First-principles data

According to PET-OMat-S+D3(BJ) (machine-learned potential), a neutral S vacancy (next to 3 Mo) in WMoS2Se2 [P3m1] (24-atom cell, from the pure elements) has an E_f of 3.56 eV.
At the PET-OMat-S (machine-learned potential) level, a neutral Al interstitial in dhcp Al [P63/mmc] (36-atom cell, from the pure elements) shows an E_f of 2.97 eV.
According to DFT-PBE, a neutral B interstitial in Nb2CN [P-3m1] (48-atom cell, from the pure elements) (remark: doubtful: it includes the strain energy of another functional's geometry) has an E_f of 2.94 eV.
At the DFT-PBE level, neutral interstitial aluminum (Al_i) in AlCTaZr [P-3m1, #164] (32-atom supercell, referenced to the pure elements) (remark: doubtful) shows an E_f of 0.60 eV.
At the DFT-PBE level, neutral antimony on the phosphorus site (Sb_P) in AlInPSb [R3m, #160] (28-atom supercell, referenced to the pure elements) shows an E_f of 0.62 eV.
At the DFT-PBEsol level, the neutral scandium vacancy (V_Sc) in cubic scandium nitride (32-site supercell, μ_N at the N-rich limit) (remark: doubtful: it includes the strain energy of another functional's geometry) shows an E_f of 5.48 eV.
According to DFT-r2SCAN, a neutral Rb vacancy in CsRbPdCl6 [F-43m] (36-atom cell, from the pure elements) has an E_f of 6.10 eV.
According to DFT-PBEsol, neutral germanium on the silicon site (Ge_Si) (next to 3 C) in C4GeSi5 [Cm, #8] (30-atom supercell, referenced to the pure elements) (remark: doubtful: it relaxed to a cell whose proportions differ from the given one's by over 8%) has an E_f of 1.02 eV.
At the PET-OMAD-S (machine-learned potential) level, neutral interstitial indium (In_i) in φ-AgIn2 [I4/mcm, #140] (24-site supercell, μ_Ag at the Ag-rich limit) (remark: doubtful) shows an E_f of 1.27 eV.
According to SevenNet-0 (machine-learned potential), a neutral Cd vacancy in CdZn3O4 [P3m1] (32-atom cell, from the pure elements) has an E_f of 4.15 eV.
At the SevenNet-0 (machine-learned potential) level, a neutral single vacancy (V_Pd) in fcc palladium (27-atom supercell, referenced to the pure elements) shows an E_f of 0.95 eV. Experimentally, Pd (Fm-3m) has a vacancy formation energy of 1.85 eV (by positron annihilation).
According to PET-OMat-S+D3(BJ) (machine-learned potential), neutral zinc on the magnesium site (Zn_Mg) in MgN4Si2Zn [Pc, #7] (32-atom supercell, referenced to the pure elements) has an E_f of 1.72 eV.
At the DFT-PBEsol level, a neutral Sr-on-Ba antisite in Ba2SrP2O8 [R-3m] (26-atom cell, from the pure elements) shows an E_f of 0.10 eV.
According to PET-OMat-S+D3(BJ) (machine-learned potential), the neutral zirconium vacancy (V_Zr) in β-zirconium nitride chloride (24-atom supercell, referenced to the pure elements) has an E_f of 12.46 eV.
According to DFT-PBE, neutral palladium on the lanthanum site (Pd_La) in ThCr2Si2-type As2LaPd2 (25-atom supercell, referenced to the pure elements) has an E_f of 3.94 eV.
According to DFT-r2SCAN, a neutral Li interstitial in GeSnO4 [P21/c] (36-atom cell, from the pure elements) (remark: doubtful: it includes the strain energy of another functional's geometry) has an E_f of -1.18 eV.
At the DFT (LDA) level, the neutral zinc vacancy (V_Zn) in SSeZn2 [P-4m2, #115] (32-atom supercell, referenced to the pure elements) (remark: doubtful: it includes the strain energy of another functional's geometry) shows an E_f of 3.65 eV.
According to PET-OMat-S (machine-learned potential), the neutral carbon vacancy (V_C) (next to 3 Hf and 1 Si) in C2HfSi [R3m, #160] (28-atom supercell, referenced to the pure elements) has an E_f of 0.80 eV.
According to DFT (LDA), the neutral oxygen vacancy (V_O) (site 6 of 6) in MoO6W [Pm, #6] (32-atom supercell, referenced to the pure elements) (remark: doubtful: it includes the strain energy of another functional's geometry) has an E_f of 3.83 eV.
According to DFT-PBEsol, the neutral sodium vacancy (V_Na) (next to 6 Cl) in BrCl2Na3 [P-6m2, #187] (24-atom supercell, referenced to the pure elements) (remark: doubtful) has an E_f of 4.30 eV.
At the vdW-DF-cx level, neutral yttrium on the lanthanum site (Y_La) in lanthanum yttrium oxide [P3m1, #156] (biaxially strained by +2% in the (0001) plane, supercell of 30 atoms, pure-element chemical potentials) (remark: doubtful: it includes the strain energy of another functional's geometry) shows an E_f of -0.38 eV.
At the DFT (LDA) level, neutral interstitial indium (In_i) in AlAs2In5P4 [P3m1, #156] (36-atom supercell, referenced to the pure elements) (remark: doubtful: it includes the strain energy of another functional's geometry) shows an E_f of 2.03 eV.
According to MS2, neutral aluminum on the gallium site (Al_Ga) (site 2 of 2) in AlGa2N3 [Cmc21, #36] (24-atom supercell, referenced to the pure elements) (remark: doubtful: it includes the strain energy of another functional's geometry) has an E_f of -1.93 eV.
According to DFT-PBE, the neutral gallium vacancy (V_Ga) (next to 1 S and 3 Te) in Ga2STe2 [Cc, #9] (40-atom supercell, referenced to the pure elements) has an E_f of 1.70 eV.